Crystal; Space group; System; Method; Result; measured
monoclinic CuIrI6; C2/m, No. 12; -; rev-vdW-DF2; "D_calc 6.594 g/cm^3; mean NN distance 2.640 Å; unit cell dimension a 7.109 Å; lattice constant b 11.11 Å; c 7.106 Å; cell angle beta (conventional cell) 114.1 °"; -
LaInHgSe3; Cmcm; -; DFT-PBEsol; "D_calc 6.836 g/cm^3; mean NN distance 2.796 Å; unit cell dimension a 4.314 Å; lattice constant b 13.91 Å; c 11.19 Å; mean distance between the Se site and its first-shell neighbors 2.891 Å"; -
Re3Ir; Pm-3m; -1% biaxial strain in the (001) plane; DFT-r2SCAN; "D_calc 21.64 g/cm^3; mean NN distance 2.712 Å; minimum first-shell distance around Re 2.712 Å; largest Re–ligand distance in the first coordination shell 2.741 Å; ε⊥ (normal to the (001) plane) 1.076 %"; -
orthorhombic SrY2S3; Immm, No. 71; -; DFT-r2SCAN; "D_calc 4.392 g/cm^3; mean NN distance 2.791 Å; unit cell dimension a 3.989 Å; lattice constant b 5.691 Å; c 12.05 Å; min. NN distance for Y 2.777 Å"; -
Y2Cu4As5; I4/mmm; -; DFT-r2SCAN; "D_calc 6.855 g/cm^3; mean NN distance 2.604 Å; unit cell dimension a 3.932 Å; c 25.27 Å; mean distance between the As site and its first-shell neighbors 2.681 Å"; -
Pd4Cu3Sn; I4/mmm; -; DFT-r2SCAN; "D_calc 10.66 g/cm^3; mean NN distance 2.619 Å; unit cell dimension a 4.421 Å; c 11.71 Å; avg. NN distance at the Sn site (14 neighbors) 2.849 Å"; -
rhombohedral Hf3Si4C2Ge5; R3m, No. 160; -; DFT-r2SCAN; "D_calc 6.503 g/cm^3; mean NN distance 2.232 Å; unit cell dimension a 3.462 Å; c 76.36 Å"; -
orthorhombic Cu5Ni3; Cmmm, No. 65; -; DFT-r2SCAN; "D_calc 9.295 g/cm^3; mean NN distance 2.488 Å; unit cell dimension a 7.070 Å; lattice constant b 7.081 Å; c 3.524 Å; avg. NN distance at the Cu site (12 neighbors) 2.500 Å"; -
tetragonal ZrCrAl6; P4/mmm, No. 123; -; DFT-PBEsol; "D_calc 4.031 g/cm^3; mean NN distance 2.726 Å; unit cell dimension a 3.855 Å; c 8.458 Å; avg. NN distance at the Zr site (12 neighbors) 2.883 Å"; -
triclinic ordered Cs0.4Na0.2Li0.4Br; P-1, No. 2; -; DFT-PBEsol; "D_calc 3.533 g/cm^3; mean NN distance 2.773 Å; unit cell dimension a 8.407 Å; lattice constant b 9.623 Å; c 9.714 Å"; -
tetragonal ZrCdMg2; P4/mmm, No. 123; -; DFT-PBEsol; "D_calc 5.032 g/cm^3; mean NN distance 3.052 Å; unit cell dimension a 4.317 Å; c 4.467 Å; avg. NN distance at the Zr site (12 neighbors) 3.088 Å"; -
monoclinic Y4BiTe3; P2/c, No. 13; -; DFT-r2SCAN; "D_calc 6.584 g/cm^3; mean NN distance 3.094 Å; unit cell dimension a 7.599 Å; lattice constant b 8.757 Å; c 7.612 Å; cell angle beta (conventional cell) 109.4 °"; -
CoPd4; I4/m; spins alternating (101) planes; DFT-PBEsol; "D_calc 11.60 g/cm^3; mean NN distance 2.673 Å"; -
Y5CuIn4; P4/mmm; -; DFT-r2SCAN; "D_calc 6.344 g/cm^3; mean NN distance 3.193 Å; unit cell dimension a 3.535 Å; c 20.26 Å; avg. NN distance at the Cu site (8 neighbors) 3.011 Å"; -
orthorhombic Nb2WCo4Cu; Pmmm, No. 47; -; DFT-r2SCAN; "D_calc 10.90 g/cm^3; mean NN distance 2.555 Å; unit cell dimension a 3.666 Å; lattice constant b 3.673 Å; c 7.566 Å; avg. NN distance at the Cu site (12 neighbors) 2.680 Å"; -
rhombohedral Hf6NO; R-3, No. 148; -; DFT-PBEsol; "D_calc 13.55 g/cm^3; mean NN distance 2.211 Å; unit cell dimension a 5.515 Å; c 15.36 Å; avg. NN distance at the Hf site (2 neighbors) 2.223 Å"; -
orthorhombic Al2O3; Pnma, No. 62; -; DFT-HSE06; "D_calc 3.021 g/cm^3; mean NN distance 1.781 Å; unit cell dimension a 5.361 Å; lattice constant b 2.797 Å; c 14.95 Å; mean distance between the Al site and its first-shell neighbors 2.070 Å"; Al2O3 (phase not stated): density 3.98 g/cm³
ZrPtGe; Pnma; -; DFT-r2SCAN; "D_calc 11.60 g/cm^3; mean NN distance 2.618 Å; unit cell dimension a 6.695 Å; lattice constant b 3.988 Å; c 7.698 Å; avg. NN distance at the Zr site (13 neighbors) 3.044 Å"; a = 6.658, b = 3.975, c = 7.665 Å (295 K, diffraction, on the paper's own axes)
tetragonal HfNbF6; P4/mmm, No. 123; P4/mmm order with 67% unlike pairs; DFT-r2SCAN; "D_calc 4.518 g/cm^3; mean NN distance 2.019 Å"; -
orthorhombic La2O3; Pnma, No. 62; -; DFT-HSE06; "D_calc 6.863 g/cm^3; mean NN distance 2.402 Å; unit cell dimension a 6.287 Å; lattice constant b 3.588 Å; c 13.98 Å; mean distance between the La site and its first-shell neighbors 2.569 Å"; La2O3 (P-3m1): density 6.51 g/cm³ (theoretical full density)
PtCd8; I4/mmm; -; DFT-r2SCAN; "D_calc 10.08 g/cm^3; mean NN distance 2.970 Å; unit cell dimension a 9.167 Å; c 4.292 Å; avg. NN distance at the Cd site (12 neighbors) 3.057 Å"; -
rhombohedral ordered GaO3Br0.5Cl0.5; R3m, No. 160; -; DFT-HSE06; "D_calc 3.168 g/cm^3; mean NN distance 1.757 Å; unit cell dimension a 5.847 Å; avg. NN distance at the Ga site (9 neighbors) 3.035 Å"; -
monoclinic Fe4Pt3Mn; C2/m, No. 12; -; DFT-PBEsol; "D_calc 13.68 g/cm^3; mean NN distance 2.597 Å; unit cell dimension a 8.484 Å; lattice constant b 3.688 Å; c 7.454 Å; cell angle beta (conventional cell) 116.0 °"; -
MnRh5; Cmmm; -; DFT-r2SCAN; "D_calc 11.42 g/cm^3; mean NN distance 2.685 Å; unit cell dimension a 3.801 Å; lattice constant b 11.46 Å; c 3.800 Å; avg. NN distance at the Mn site (12 neighbors) 2.695 Å"; -